{"compound": "ordered GaSi₀.₅Ge₀.₅O₃", "space_group": "P31m", "system": "at p = 12 GPa", "method": "DSH", "computed band gap [eV]": 6.86}
{"compound": "hexagonal lanthanum(III) oxide", "lab value": "La2O3 (Ia-3): volume 18.62 Å³/atom (diffraction)", "method": "r2SCAN+SOC", "V/N [Å³ per atom]": 16.4}